{"compound": "LuLiSTe", "space_group": "P3m1, No. 156", "method": "DFT (LDA)", "one-third of the trace of the high-frequency dielectric tensor": 6.596, "directionally averaged long-wavelength refractive index": 2.568, "birefringence n∥ − n⊥ relative to the optic axis": -0.525}
{"compound": "Ga2AlIn2P3S3", "space_group": "Pmm2, No. 25", "method": "DFT-PBEsol", "remark": "doubtful", "one-third of the trace of the high-frequency dielectric tensor": 7.895, "directionally averaged long-wavelength refractive index": 2.810}
{"compound": "Al3SbAs2", "space_group": "Imm2", "method": "DFT-PBEsol", "remark": "doubtful", "one-third of the trace of the high-frequency dielectric tensor": 10.55, "directionally averaged long-wavelength refractive index": 3.248}
{"compound": "α-BiB3O6", "space_group": "C2", "method": "DFT-PBEsol", "one-third of the trace of the high-frequency dielectric tensor": 3.496, "directionally averaged long-wavelength refractive index": 1.870, "observed": "electronic permittivity 3.3 (monoclinic, single crystal, along c, 300 K, polarized IR reflectivity), refractive index 1.784 (single crystal, at 1064 nm, middle principal value, 298 K)"}
{"compound": "Ra2ScSbO6", "space_group": "Fm-3m", "method": "DFT-PBEsol", "one-third of the trace of the high-frequency dielectric tensor": 4.695, "directionally averaged long-wavelength refractive index": 2.167, "birefringence n∥ − n⊥ relative to the optic axis": 0.000}
{"compound": "Li3AlGa2O6", "space_group": "Cm", "method": "DFT (r2SCAN)", "one-third of the trace of the high-frequency dielectric tensor": 3.191, "directionally averaged long-wavelength refractive index": 1.786}
{"compound": "InTl2N3O6", "space_group": "C2, No. 5", "method": "DFT-PBEsol", "remark": "doubtful", "one-third of the trace of the high-frequency dielectric tensor": 5.449, "directionally averaged long-wavelength refractive index": 2.334}
{"compound": "CdZnLi2Rb2Se4", "space_group": "C222, No. 21", "method": "DFT-PBEsol", "one-third of the trace of the high-frequency dielectric tensor": 5.301, "directionally averaged long-wavelength refractive index": 2.302}
{"compound": "Hf3CdMg2N6", "space_group": "P31m, No. 157", "method": "AK13", "one-third of the trace of the high-frequency dielectric tensor": 6.550, "directionally averaged long-wavelength refractive index": 2.559, "birefringence n∥ − n⊥ relative to the optic axis": -0.327}
{"compound": "PdCa4N2", "space_group": "Cmcm, No. 63", "method": "DFT-PBEsol", "remark": "doubtful", "one-third of the trace of the high-frequency dielectric tensor": 14.01, "directionally averaged long-wavelength refractive index": 3.743}
{"compound": "IrCoCu2S4", "space_group": "Pm, No. 6", "method": "DFT-PBEsol", "remark": "doubtful", "one-third of the trace of the high-frequency dielectric tensor": 18.59, "directionally averaged long-wavelength refractive index": 4.312}
{"compound": "ScLaO3", "space_group": "P-6m2, No. 187", "method": "DFT (LDA)", "one-third of the trace of the high-frequency dielectric tensor": 4.018, "directionally averaged long-wavelength refractive index": 2.005, "observed": "ScLaO3 (Pnma): refractive index 2.15 (film, ellipsometry at 400 nm)"}
{"compound": "Nb2TaLiO8", "space_group": "P-1, No. 2", "method": "DFT (r2SCAN)", "one-third of the trace of the high-frequency dielectric tensor": 5.017, "directionally averaged long-wavelength refractive index": 2.240}
{"compound": "NaTaN2", "space_group": "I-42d", "method": "DFT (LDA)", "one-third of the trace of the high-frequency dielectric tensor": 5.709, "directionally averaged long-wavelength refractive index": 2.389, "birefringence n∥ − n⊥ relative to the optic axis": 0.192}
{"compound": "SnSeO5", "space_group": "C2/c, No. 15", "method": "DFT-PBEsol", "one-third of the trace of the high-frequency dielectric tensor": 3.625, "directionally averaged long-wavelength refractive index": 1.904}
{"compound": "AlSb", "method": "SOGGA11", "remark": "doubtful", "one-third of the trace of the high-frequency dielectric tensor": 12.73, "directionally averaged long-wavelength refractive index": 3.568, "observed": "electronic permittivity 10.24 (300 K), refractive index 3.4 (zincblende, 300 K)"}